* W$_4$Ag (I4/m, No. 87): HISS calculated energy gap 0.00 eV
* Hg7Cu (I4/mmm): vdW-DF3-opt2 volume 22.6 Å^3/atom
* L21 TaCo$_2$Al, (110)-plane biaxial strain: +2%: WC density of electronic states g(E) within roughly 0.2 eV on either side of the Fermi level 0.369 states/eV per atom, Fermi velocity averaged over the Fermi surface 3.115 10⁵ m/s, spin polarisation near the Fermi level 37.49 %, largest atomic spin magnetic moment 0.989 μ_B, spin-orbit-induced magnetic anisotropy energy (positive for an easy axis) -0.041 meV/atom, MCA energy density (+ easy axis, − easy plane) -0.495 MJ/m³ [lab value: unstrained TaCo2Al (Fm-3m): ordered moment = 0.75 μB (for Co)]
* WTaSiGe3 (C2): r²SCAN ρ 10.97 g/cm^3, average nearest-neighbor distance 2.560 Å, lattice parameter a 4.802 Å, cell parameter along the b axis 8.871 Å, c-axis lattice parameter 4.958 Å, conventional-cell β 118.9 degrees